First-principles data

With SG4, we obtain for Al2Pt2Lu in P4/nmm (uniaxial strain ∥ [110]: +1%) a calculated band gap of 0.00 eV.
With DFT (PBEsol), we obtain for ZnCu2Mn in P4/mmm ((001) plane strained biaxially by -1.5%, remaining dimensions unchanged) a calculated band gap of 0.00 eV.
With r2SCAN meta-GGA, we obtain for ZrTa2Fe3 in P4/mmm (spins alternating (100) planes) a calculated band gap of 0.00 eV.
Calculations on Hg4Se3S in Pm with MVS yield a calculated band gap of 1.77 eV.
Calculations on C12H8O4S4 in C2221 (-1.2% biaxial strain in the (001) plane) with BLYP+D3 yield a calculated band gap of 1.44 eV.
Calculations on NbTaB4 in P6/mmm with HSEsol+SOC yield a calculated band gap of 0.00 eV.
With GW (G0W0@r2SCAN), we obtain for Sn2CaSrO6 in P4/mmm a calculated band gap of 3.71 eV.
With DFT (PBEsol), we obtain for Sn2CdS3 in I4/mmm a calculated band gap of 0.00 eV.
Calculations on In2AuAg3Ba3 in Cm with HSE06 hybrid DFT yield a calculated band gap of 0.00 eV.
With DFT-LDA, we obtain for HfSn4Se10 in P-3m1 a calculated band gap of 0.38 eV.
With HSE12, we obtain for ZrSn2PtSe8 in P2/m a calculated band gap of 1.16 eV.
With r2SCANh, we obtain for RaAs2O6 in P-31m a calculated band gap of 4.93 eV.
With HSE06@PBE, we obtain for Zn6SSe2Te3 in Pm a calculated band gap of 1.86 eV.
With r2SCAN meta-GGA, we obtain for Sn2AuSrGe in I4mm a calculated band gap of 0.00 eV.
With r2SCAN meta-GGA, we obtain for tantalum(IV) oxide (TaO2) in I41/a (under +1.5% shear between [110] and [001]) a calculated band gap of 0.69 eV. Experiment gives TaO2 (P42/mnm) a band gap of 0.3 eV (film, spectroscopic ellipsometry).
Calculations on NpOSe in P4/nmm (uniaxial strain ∥ [100]: +2.4%) with TASK (remark: doubtful) yield a calculated band gap of 0.00 eV.
Calculations on Au3Zr in Pmmn (-3% equibiaxial strain in (010)) with HSE06 hybrid DFT yield a calculated band gap of 0.00 eV.
With B3LYP, we obtain for InMnGaBr6 in P312 a calculated band gap of 2.22 eV.
Calculations on TiNi2Al in Fm-3m (+1.6% biaxial strain in the (001) plane) with DFT-LDA yield a calculated band gap of 0.00 eV. As measured, unstrained TiNi2Al (Heusler, Fm-3m) has a band gap of 0 eV (a metal, no gap).
With DD-PBE0, we obtain for β-TaNO in P21/c a calculated band gap of 2.95 eV. Experiment gives it a band gap of 2.5 eV.
Calculations on Co7Ga in I4/mmm with HSEsol yield a calculated band gap of 0.00 eV.
With rVV10, we obtain for C28H30O2S2 in P-1 (P = 4 GPa) (remark: doubtful: the cell isn't fully relaxed) a calculated band gap of 0.36 eV.
With CAM-B3LYP, we obtain for Zn4SSe3 in Pmc21 a calculated band gap of 5.22 eV.
With r2SCAN+D3(BJ), we obtain for HfClI3 in P63mc (lattice parameters set to TiClI3 values) a calculated band gap of 3.14 eV.